Computed values

Q: What does r2SCAN give for orthorhombic Sr2Al3 in No. 63?
A: The mass density is 2.863 g/cm³, the average nearest-neighbor distance ⟨dNN⟩ is 2.971 angstrom, the a-axis lattice constant is 4.519 angstrom, the length of lattice vector b is 28.64 angstrom, the unit-cell edge length c is 4.591 angstrom and the average distance d_avg from Al to the 2 nearest atoms is 2.670 angstrom.

Task: estimate the r2SCAN+rVV10 result for the (110) surface of RuIrO4 in I41md (6.7 Å film).
Answer: surface energy σ 2.4 J/m^2

Q: What does PBEsol+DMFT give for the (100) surface of BaCoRhGe2 in I-4m2 (6.1 Å film)?
A: The computed band gap Eg is 0.0 eV.

Task: estimate the PBEsol result for a neutral Na-on-In antisite (site 2 of 2) in Na2In2GeSe6 in Cc (44-atom cell, from the pure elements).
Answer: E_f 2.0 eV

Task: estimate the r2SCAN result for Ta at the Hf position (TaHf) in trigonal HfZrCTe in No. 164 (1 of 8 replaced).
Answer: a-axis lattice constant 3.535 angstrom, unit-cell edge length c 13.15 angstrom, average distance from the dopant site to its 3 nearest neighbors 2.285 angstrom and atomic volume change ΔΩ/Ω0 -0.560 %

Q: What does HSE06 give for tetragonal Ag2AuVS4 (100) in No. 121 (thickness t = 13.8 Å)?
A: The EA is 5.6 eV.

Q: What does DSH give for Mo substituting for Se in trigonal Se in P3121 (1.85% Mo)?
A: The computed maximum bandgap in the neighbourhood of the Fermi energy is 0.893 eV, the computed HOMO-LUMO gap is 0.893 eV, the total spin moment per cell is 2 μ_B and the max. atomic spin moment ms is 1.858 μ_B.
In experiments on undoped Se (P3121), the band gap is 1.8 eV (298 K).

Task: estimate the HISS result for the (010) surface of Pd3NiZn2 in Cmmm (6.3 Å film) (remark: doubtful).
Answer: work function φ 4.6 eV

Q: What does r2SCAN+D3(BJ) give for a freestanding sheet of triclinic ZrS2Br2 in No. 2 (2 monolayers)?
A: The me* is 3.26 m_0.

Q: What does r2SCAN give for orthorhombic cobalt sulfarsenide in No. 31?
A: The volume per atom is 15 Å³/atom.
Measurements on CoAsS (Pca21) find a volume of 14.51 Å³/atom (diffraction).

Task: estimate the SevenNet-l3i5 (machine-learned potential) result for monoclinic SrYAu2Zn2 in No. 12.
Answer: c44 11.10 GPa, polycrystalline Poisson's ratio ν (Hill average) 0.357, polycrystalline longitudinal elastic wave velocity vl 2.947 km s⁻¹, polycrystalline shear wave velocity 1.388 km s⁻¹ and elastic-constant Debye temperature TD 162.3 K

Q: What does r2SCAN give for tetragonal Sc5Bi4Te in No. 87?
A: The volume per atom is 27 Å³/atom.